Calculations on Bi2Se2IBr [Pmn2_1, orthorhombic] with DFT-r2SCAN yield a density of 6.492 g/cm³, a mean distance to the nearest neighbour of 2.860 Å, a lattice constant a of 4.201 Å, a lattice constant b of 8.772 Å, a lattice constant c of 10.86 Å and a mean distance from I to its 2 nearest neighbours of 3.227 Å. Calculations on AsPV2O8 [Amm2, orthorhombic] with DFT-PBE yield a density of 3.992 g/cm³, a mean distance to the nearest neighbour of 1.691 Å, a lattice constant a of 6.443 Å, a lattice constant b of 5.409 Å, a lattice constant c of 8.015 Å and a mean distance from P to its 4 nearest neighbours of 1.570 Å. Calculations on CuNi2O4 [Fd-3m] with DFT-PBE yield a density of 5.888 g/cm³, a mean distance to the nearest neighbour of 1.951 Å, a lattice constant a of 8.206 Å, a mean distance from Ni to its 4 nearest neighbours of 1.948 Å and a mean distance from Cu to its 4 nearest neighbours of 1.967 Å. Calculations on Ga2AlInO6 [R3, rhombohedral] with DFT-PBEsol yield a density of 6.183 g/cm³, a mean distance to the nearest neighbour of 1.936 Å, a lattice constant a of 5.074 Å, a lattice constant c of 13.63 Å, a mean distance from Al to its 6 nearest neighbours of 1.932 Å and a mean distance from Ga to its 6 nearest neighbours of 2.020 Å. When Bi2SrO6 (P-31m) is measured, a = 5.541, c = 5.34 Å (diffraction). Calculations on Bi2SrO6 [P-31m, trigonal] with DFT-PBEsol yield a density of 6.957 g/cm³, a mean distance to the nearest neighbour of 2.167 Å, a lattice constant a of 5.572 Å, a lattice constant c of 5.341 Å and a mean distance from Bi to its 6 nearest neighbours of 2.119 Å. Calculations on Ru5Ta2Ti3 [P2/m, monoclinic] with DFT-r2SCAN yield a density of 11.21 g/cm³, a mean distance to the nearest neighbour of 2.675 Å, a lattice constant a of 6.942 Å, a lattice constant b of 3.108 Å, a lattice constant c of 6.944 Å and a β of the conventional cell of 90.07 °. With DFT-PBEsol, we obtain for PtRu3 [Imm2, orthorhombic] a density of 15.07 g/cm³, a mean distance to the nearest neighbour of 2.642 Å, a lattice constant a of 2.712 Å, a lattice constant b of 8.623 Å, a lattice constant c of 4.695 Å and a mean distance from Ru to its 12 nearest neighbours of 2.687 Å. Calculations on Zr2CaBaO6 [Fm-3m, cubic] with DFT-PBE yield a density of 5.164 g/cm³, a mean distance to the nearest neighbour of 2.266 Å, a lattice constant a of 8.370 Å, a mean distance from Ba to its 12 nearest neighbours of 2.959 Å and a mean distance from Ca to its 12 nearest neighbours of 2.959 Å.